DFT results

Q: What does r2SCAN, Reuss's bound at 300 K give for Ag9Si2Zn2 [I-43m, cubic]?
A: The Reuss bulk modulus at 300 K by r2SCAN is 88.0 GPa.

Task: estimate the r2SCAN, Reuss's bound at 300 K result for NiZn2 [Pnma, orthorhombic].
Answer: Reuss bulk modulus at 300 K by r2SCAN 131.5 GPa

Task: estimate the r2SCAN, Reuss's bound at 300 K result for MgNiO2 [R-3m].
Answer: Reuss bulk modulus at 300 K by r2SCAN 181.0 GPa

Task: estimate the r2SCAN, Reuss's bound at 300 K result for β-O7Si2Y2 [C2/m, monoclinic].
Answer: Reuss bulk modulus at 300 K by r2SCAN 143.2 GPa
As measured, O7Si2Y2 (γ, P21/c) has a bulk modulus of 112 GPa (ceramic).

Task: estimate the r2SCAN, Reuss's bound at 300 K result for MgO4Sc2 [Fd-3m, cubic].
Answer: Reuss bulk modulus at 300 K by r2SCAN 150.6 GPa

Task: estimate the r2SCAN, Reuss's bound at 300 K result for cubic Laves phase YCo2 [Fd-3m].
Answer: Reuss bulk modulus at 300 K by r2SCAN 107.3 GPa

Q: What does r2SCAN, Reuss's bound at 300 K give for Ca2Fe2N3 [C2/m, monoclinic]?
A: The Reuss bulk modulus at 300 K by r2SCAN is 108.5 GPa.

Task: estimate the r2SCAN, Reuss's bound at 300 K result for Co2SbV [Fm-3m, cubic].
Answer: Reuss bulk modulus at 300 K by r2SCAN 179.1 GPa

Q: What does r2SCAN, Reuss's bound at 300 K give for YThB5 [P21/c]?
A: The Reuss bulk modulus at 300 K by r2SCAN is 133.9 GPa.

Q: What does r2SCAN, Reuss's bound at 300 K give for Al2MgNb4O10 [Pnnm, orthorhombic]?
A: The Reuss bulk modulus at 300 K by r2SCAN is 156.5 GPa.

Task: estimate the r2SCAN, Reuss's bound at 300 K result for β′-CuZn.
Answer: Reuss bulk modulus at 300 K by r2SCAN 124.4 GPa
When CuZn (Pm-3m) is measured, the bulk modulus is 116.2 GPa (298 K, adiabatic).

Task: estimate the r2SCAN, Reuss's bound at 300 K result for Mg4O9V2 [P-3c1, trigonal].
Answer: Reuss bulk modulus at 300 K by r2SCAN 159.3 GPa

Q: What does r2SCAN, Reuss's bound at 300 K give for ZrTaSiBO8 [I-4m2]?
A: The Reuss bulk modulus at 300 K by r2SCAN is 249.9 GPa.

Task: estimate the r2SCAN, Reuss's bound at 300 K result for BHf2PtRh5 [Cm, monoclinic].
Answer: Reuss bulk modulus at 300 K by r2SCAN 224.4 GPa

Q: What does r2SCAN, Reuss's bound at 300 K give for BeAl2O4 [Pnma]?
A: The Reuss bulk modulus at 300 K by r2SCAN is 226.4 GPa.
Experiment gives it a bulk modulus of 242 GPa (olivine, single crystal, 300 K, isothermal, K' fixed at 4, natural sample, high-pressure X-ray diffraction).

Q: What does r2SCAN, Reuss's bound at 300 K give for Na6O4Zn [P63mc, hexagonal]?
A: The Reuss bulk modulus at 300 K by r2SCAN is 56.0 GPa.

Q: What does r2SCAN, Reuss's bound at 300 K give for Ca3MgAl6O13 [R3m]?
A: The Reuss bulk modulus at 300 K by r2SCAN is 99.9 GPa.

Q: What does r2SCAN, Reuss's bound at 300 K give for Pd16Se7 [I-43m]?
A: The Reuss bulk modulus at 300 K by r2SCAN is 120.8 GPa.

Task: estimate the r2SCAN, Reuss's bound at 300 K result for NiAs-type MnSe.
Answer: Reuss bulk modulus at 300 K by r2SCAN 66.6 GPa

Task: estimate the r2SCAN, Reuss's bound at 300 K result for CaPt3O6 [Cmmm].
Answer: Reuss bulk modulus at 300 K by r2SCAN 198.8 GPa

Task: estimate the r2SCAN, Reuss's bound at 300 K result for Mn4Co4SbAs3 [P-43m].
Answer: Reuss bulk modulus at 300 K by r2SCAN 107.2 GPa

Task: estimate the r2SCAN, Reuss's bound at 300 K result for O4SbSc [P2/c, monoclinic].
Answer: Reuss bulk modulus at 300 K by r2SCAN 176.6 GPa

Task: estimate the r2SCAN, Reuss's bound at 300 K result for ordered Ta0.5Nb0.5Ni3 [P4/mmm, tetragonal].
Answer: Reuss bulk modulus at 300 K by r2SCAN 227.3 GPa

Q: What does r2SCAN, Reuss's bound at 300 K give for B2O6VZr [R-3, rhombohedral]?
A: The Reuss bulk modulus at 300 K by r2SCAN is 147.6 GPa.

Q: What does r2SCAN, Reuss's bound at 300 K give for Al2CdS4 [Pc, monoclinic]?
A: The Reuss bulk modulus at 300 K by r2SCAN is 37.9 GPa.
As measured, Al2CdS4 (I-4) has a bulk modulus of 44.6 GPa (powder, high-pressure X-ray diffraction).

Task: estimate the r2SCAN+rVV10, Reuss's bound at 300 K result for Li4P2Zn [Cc, monoclinic].
Answer: Reuss bulk modulus at 300 K by r2SCAN 47.8 GPa

Task: estimate the r2SCAN, Reuss's bound at 300 K result for Ag6Eu2In8Zn3 [R-3m, rhombohedral].
Answer: Reuss bulk modulus at 300 K by r2SCAN 59.5 GPa

Task: estimate the r2SCAN, Reuss's bound at 300 K result for La4Ti3O12 [R-3].
Answer: Reuss bulk modulus at 300 K by r2SCAN 154.3 GPa

Q: What does r2SCAN, Reuss's bound at 300 K give for AlFeN2 [Pna21, orthorhombic]?
A: The Reuss bulk modulus at 300 K by r2SCAN is 189.0 GPa.

Task: estimate the r2SCAN, Reuss's bound at 300 K result for calcite-type BO3Sc [R-3c, rhombohedral].
Answer: Reuss bulk modulus at 300 K by r2SCAN 164.4 GPa
In the lab, BO3Sc (R-3c) shows a bulk modulus of 166 GPa (synchrotron powder XRD in a diamond anvil cell at room temperature).

Q: What does r2SCAN+rVV10, Reuss's bound at 300 K give for FeSSe [Pmn21, orthorhombic]?
A: The Reuss bulk modulus at 300 K by r2SCAN is 137.7 GPa.

Task: estimate the r2SCAN+rVV10, Reuss's bound at 300 K result for Cl2ISb [Pnma, orthorhombic].
Answer: Reuss bulk modulus at 300 K by r2SCAN 6.7 GPa